DFT-LDA run on Cd3SSeTe (Cm), (010) surface, 4.4 Å film finished: calculated minimum direct band gap = 2.004 eV
PET-OMat-S (machine-learned potential) run on Fe4Ni (I4/mmm) finished: cell volume per atom = 11.6 Å³/atom
r²SCAN+D3(BJ)-ATM run on ThSbTe (P4/nmm), lanthanum incorporated on the thorium sublattice (LaTh), on 1 of 8 sublattice sites (remark: doubtful: it includes the strain energy of another functional's geometry) finished: energy of substitution = -1.15 eV
r2SCAN meta-GGA run on SnSi7C8 (Cm), N substituting for C (site 3 of 8), 1 in 16 finished: lattice constant a = 21.22 Å, b-axis lattice constant = 3.134 Å, c-axis length = 5.438 Å, average nearest-neighbor distance at the 4-coordinate dopant site = 1.950 Å, volumetric strain based on volume per atom = -0.433 %
PBE0@PBE run on ordered Si0.5Ge0.5 (I-4m2), (100) surface plane, H-passivated thin film, t = 7.8 Å finished: calculated band gap = 2.46 eV; vs measured: Si0.5Ge0.5 (alloy, amorphous): optical gap 1.43 eV (film, hydrogenated a-Si,Ge:H, about 50 at.% Ge, magnetron sputtered, Tauc plot)
DFT (PBEsol) run on yttrium oxide (P2_1/m) finished: cell volume per atom = 13.4 Å³/atom; vs measured: Y2O3 (Ia-3): volume 14.87 Å³/atom (diffraction)
PET-OMAD-S+D3(BJ) (machine-learned potential) run on ordered Zn0.5Cd0.5S (P-4m2) finished: cell volume per atom = 21.2 Å³/atom
r2SCAN meta-GGA run on NbReSi (P31m), arsenic incorporated on the silicon sublattice (AsSi) (6-fold site), on 1 of 9 sublattice sites finished: lattice constant a = 6.748 Å, c-axis length = 3.434 Å, average nearest-neighbor distance at the 6-coordinate dopant site = 2.576 Å, volumetric strain based on volume per atom = 1.368 %
DFT (PBE) run on Mg3Cd2ZnO6 (C2/m) finished: average distance d_avg from Mg to the 6 nearest atoms = 2.164 Å, average distance d_avg from Cd to the 6 nearest atoms = 2.333 Å
DFT (PBE) run on Ta2O5 (Cmmm), (010) surface, 6.6 Å film finished: ⟨d_NN⟩ = 1.941 Å, separation of the film's two opposite outermost atomic planes = 4.547 Å, minimum atomic pair distance r_min = 1.892 Å
DFT (PBE) run on ordered Ba1.5Sr1.5P2O8 (C2/m), nitrogen incorporated on the oxygen sublattice (NO) (site 1 of 6), on 1 of 16 sublattice sites finished: net magnetic moment of the simulation cell (spin only) = 1 Bohr magnetons, max. atomic spin moment m_s = 0.502 Bohr magnetons
DFT (PBEsol) run on RuNiGeSi (P2_1), (001) surface plane, 9.4 Å thick film finished: work function = 4.78 eV
HSE06 hybrid DFT run on potassium tetrabromoplatinate(II) (P4/mmm), selenium incorporated on the bromine sublattice (SeBr), (001) biaxial strain ε_∥ = +2.4% (ordered-cell indexing), 12.5% Se finished: calculated highest occupied to lowest unoccupied eigenvalue gap = 1.351 eV, net magnetic moment of the simulation cell (spin only) = 1 Bohr magnetons, max. atomic spin moment m_s = 0.411 Bohr magnetons
PET-OMat-S (machine-learned potential) run on NaLi3ScNbN4 (Pm) finished: highest zone-center phonon frequency of the computed cell = 641.0 cm⁻¹
r²SCAN+rVV10 run on CaCdSi2O6 (C2/c), neutral cadmium-site vacancy (VCd), 40-atom cell, μ_i = μ_i(pure element) (remark: doubtful: it includes the strain energy of another functional's geometry) finished: E_form = 6.52 eV
DFT-LDA run on CuCrS2 (R3m), neutral S-on-Cu antisite, under +3% of biaxial strain in the (0001) plane, 28-atom cell, from the pure elements finished: E_form = 0.63 eV
PET-MAD-S 1.6 (machine-learned potential) run on CaCdF4 (Pmmn) (remark: without LO-TO splitting) finished: top zone-centre optical mode = 396 cm⁻¹
PET-MAD-S 1.6 (machine-learned potential) run on ordered Nb0.5Ta0.5Si (Amm2), (010) surface plane, 6.5 Å thick film finished: surface energy γ = 2.29 J/m2
PBE+D3(BJ) run on CuSnO2 (P4mm) finished: near-Fermi-level density of states (DOS, window half-width ≈ 0.2 eV) = 0.434 states/eV per atom, average Fermi velocity = 3.304 10⁵ m/s
DFT (PBE) run on HfTi2V2N5 (Immm), (001) surface, 7.5 Å film finished: work function = 2.85 eV
r2SCAN meta-GGA run on GeSi2N4 (Cc), antimony incorporated on the germanium sublattice (SbGe), on 1 of 4 sublattice sites (remark: doubtful: it includes the strain energy of another functional's geometry) finished: energy of substitution = 4.03 eV
DFT (PBEsol) run on BAlN2 (P3m1), (11-20) surface plane, 8.6 Å thick film finished: ⟨d_NN⟩ = 1.593 Å, separation of the film's two opposite outermost atomic planes = 7.455 Å, minimum atomic pair distance r_min = 1.441 Å
DFT (PBE) run on chalcopyrite LiInTe2 (I-42d), (110) surface, 9.2 Å film finished: ⟨d_NN⟩ = 2.748 Å, separation of the film's two opposite outermost atomic planes = 7.670 Å, minimum atomic pair distance r_min = 2.677 Å
DFT (PBEsol) run on BeZn2S3 (P3m1), (11-20) surface, 5.5 Å film finished: surface energy γ = 0.57 J/m2